Calculated properties

compound & space group & system & method & remark & result & measured \\
\hline
Te3As4 & R-3m & +1.2% equibiaxial strain in (0001) & HSE06+D3(BJ) & - & computed band-gap energy 0.00 eV & - \\
ErAlB2O6 & R-3 & - & PBEsol+SOC & - & largest atomic spin magnetic moment 2.717 Bohr magnetons; largest single-atom μ_orb (magnitude) 3.121 Bohr magnetons & - \\
NbMo2Si3C6 & P3m1 & - & r²SCAN & - & computed band-gap energy 0.00 eV & - \\
moganite (silica) & - & +1.6% biaxial strain in (010), no Poisson relaxation & MACE-MPA-0 (machine-learned potential) & - & E_strained − E_unstrained 2.766 meV atom⁻¹; average in-plane stress (tensile positive) 2.283 GPa & - \\
CsHgInF6 & P312 & - & PET-MAD-S 1.6 (machine-learned potential) & - & V/N 21.5 Å³/atom & - \\
Ti2SiMoC4 & P3m1 & - & r²SCAN & - & bulk modulus B_0 197 GPa & - \\
Ag5Zn3 & P2/m & - & HSE03 & - & V/N 16.6 Å³/atom & - \\
BAsH5Br & Cmc21 & - & r2SCAN+D3(BJ) & doubtful: two programs disagree under rev-vdW-DF2 & electron band mass 0.90 m₀ & - \\
Ge5Si3C6 & Cm & -2% equibiaxial strain in (001) & GGA-PBEsol & - & computed band-gap energy 0.00 eV & - \\
Sc6SnGeN & F-43m & - & DFT-LDA & doubtful: it includes the strain energy of another functional's geometry & heat of formation -1.04 eV/atom & - \\
Sc2CdGeO5 & P3m1 & - & r2SCAN+rVV10 & - & V/N 12.8 Å³/atom & - \\
Sr3Fe2O4Cl2 & I4/mmm & - & GGA-PBEsol & - & density of states N(E) averaged over approximately E_F ± 0.4 eV 0.376 states/eV per atom; spin polarization near the Fermi level -67.89 %; largest atomic spin magnetic moment 2.815 Bohr magnetons & ordered moment = 2.82 μB (for Fe) \\
Pb4STe3 & R-3m & - & GW (G₀W₀@r2SCAN) & - & computed direct gap E_g,dir 0.779 eV & - \\
WRuIr2O8 & Cmm2 & - & PET-MAD-S 1.6 (machine-learned potential) & - & frequency of the lowest Γ-point optical mode (negative values denote imaginary frequencies) 128.2 1/cm & - \\
C10H6As4S4 & Fmmm & - & SCAN+rVV10 & - & V/N 16.3 Å³/atom & - \\
BaMgMnO4 & I4mm & - & HSE & - & computed band-gap energy 2.09 eV & - \\
Cu3Ga2 & P-3m1 & - & r²SCAN & - & V/N 14.0 Å³/atom & - \\
CrAsS2 & C2/m & - & HSE12s & - & density of states N(E) averaged over approximately E_F ± 0.4 eV 0.158 states/eV per atom; largest atomic spin magnetic moment 2.953 Bohr magnetons & - \\
NiAs-type magnesium telluride & P63/mmc & -1% axial strain in the [11-20] direction & LC-ωPBE & - & computed direct gap E_g,dir 7.415 eV & unstrained MgTe (F-43m): band gap = 3.5 eV (quoted in the Experimental column of Table 1) \\
Ga2F3 & C2/m & at 8 GPa & PET-OMAD-S (machine-learned potential) & - & V/N 12.5 Å³/atom & - \\
Sn2GeSe3 & C2/m & C2/m ordering & GGA-PBEsol & - & energy relative to the Immm ordering -3.290 meV atom⁻¹ & - \\
CrRuP & Pnma & - & SevenNet-l3i5 (machine-learned potential) & - & V/N 13.1 Å³/atom & - \\
Ge3Si & C2/m & under uniaxial strain of +1.5% in the [100] direction, other dimensions fixed & Tersoff (force field) & - & E_strained − E_unstrained 2.575 meV atom⁻¹; uniaxial stress σ (positive in tension) 2.478 GPa & - \\
BiGaAs2 & R3m & constrained to the BiSbAs2 lattice & HSE & - & density of states N(E) averaged over approximately E_F ± 0.2 eV 0.107 states/eV per atom & - \\